DFT results

1. NbTi₂C₃ (P3̄m1): DFT-r2SCAN mean atomic volume 11 A^3/atom
2. TaInN₂ (P6̄m2): DFT-r2SCAN mean atomic volume 14 A^3/atom
3. AgSrGe (P6₃/mmc): DFT-PBE mean atomic volume 26 A^3/atom
4. Sn₂Al₃Rh₂Ru₂ (Cmmm): DFT-r2SCAN mean atomic volume 16 A^3/atom
5. Pt₆Zr₇Y₃ (Amm2): DFT-r2SCAN mean atomic volume 21 A^3/atom
6. hafnium silicate (I4₁/amd): DFT-r2SCAN mean atomic volume 11 A^3/atom; vs measured: volume = 10.73 Å³/atom (diffraction)
7. Na16W5Mo3O32 (P-43m): DFT-r2SCAN mean atomic volume 13 A^3/atom
8. AlIrCa (Pnma): DFT-PBE mean atomic volume 20 A^3/atom
9. potassium trichloride (C2/m): r2SCAN+rVV10 mean atomic volume 28 A^3/atom
10. thorium hexaboride (Pm3̄m): DFT-r2SCAN mean atomic volume 10 A^3/atom; vs measured: volume = 9.94 Å³/atom (diffraction)
11. polonium dioxide (Fm3̄m): DFT-r2SCAN mean atomic volume 14 A^3/atom; vs measured: volume = 14.93 Å³/atom (diffraction)
12. MgLi₂O₂ (P3̄m1): DFT-r2SCAN mean atomic volume 8 A^3/atom
13. LaRh2Ga2 (P4/nmm): DFT-r2SCAN mean atomic volume 19 A^3/atom
14. Ba2LaPt2 (P-3m1): DFT (LDA) mean atomic volume 34 A^3/atom
15. Al₄Ba₅Si₄H₆ (R3̄m): r2SCAN+rVV10 mean atomic volume 21 A^3/atom
16. rhombohedral AlBiO₃ (R3c): r2SCAN+D4 mean atomic volume 11 A^3/atom
17. NiPrAs₂ (Cmme): DFT-r2SCAN mean atomic volume 20 A^3/atom
18. yttrium nitride (P6₃/mmc): DFT-r2SCAN mean atomic volume 15 A^3/atom; vs measured: YN (Fm-3m): volume = 14.50 Å³/atom (diffraction)
19. TaTl₃S₄ (I4̄3m): r2SCAN+rVV10 mean atomic volume 28 A^3/atom; vs measured: volume = 28.20 Å³/atom (diffraction)
20. VNaN₂ (Pna2₁): DFT-r2SCAN mean atomic volume 14 A^3/atom
21. Li2AuSn (F-43m): DFT-PBE mean atomic volume 17 A^3/atom; vs measured: volume = 16.68 Å³/atom (diffraction)
22. BaYPb (P4/nmm): DFT-PBE mean atomic volume 39 A^3/atom
23. MoHg₃O₆ (R3̄): r2SCAN+rVV10 mean atomic volume 14 A^3/atom
24. Pt₃Si (I4/mcm): DFT-r2SCAN mean atomic volume 15 A^3/atom
25. InRu₂Th₂ (P4/mbm): DFT-PBE mean atomic volume 23 A^3/atom
26. Pb₂TeI₂ (P3̄m1): r2SCAN+rVV10 mean atomic volume 39 A^3/atom
27. Ba₂Sb₂O₅ (P2₁/c): r2SCAN+rVV10 mean atomic volume 18 A^3/atom
28. BaGe₂H (P3m1): r2SCAN+rVV10 mean atomic volume 22 A^3/atom
29. InAu₂Pa (Fm3̄m): DFT-r2SCAN mean atomic volume 22 A^3/atom
30. Sn₂GaRh₂ (P3̄m1): DFT-r2SCAN mean atomic volume 18 A^3/atom
31. Be₂RbF₅ (P4₁32): DFT-r2SCAN mean atomic volume 14 A^3/atom; vs measured: Be2RbF5 (P1): volume = 14.31 Å³/atom (diffraction)
32. yttrium fluorosulfide (P6₃mc): r2SCAN+D4 mean atomic volume 19 A^3/atom; vs measured: YSF (P63/mmc): volume = 19.88 Å³/atom (diffraction)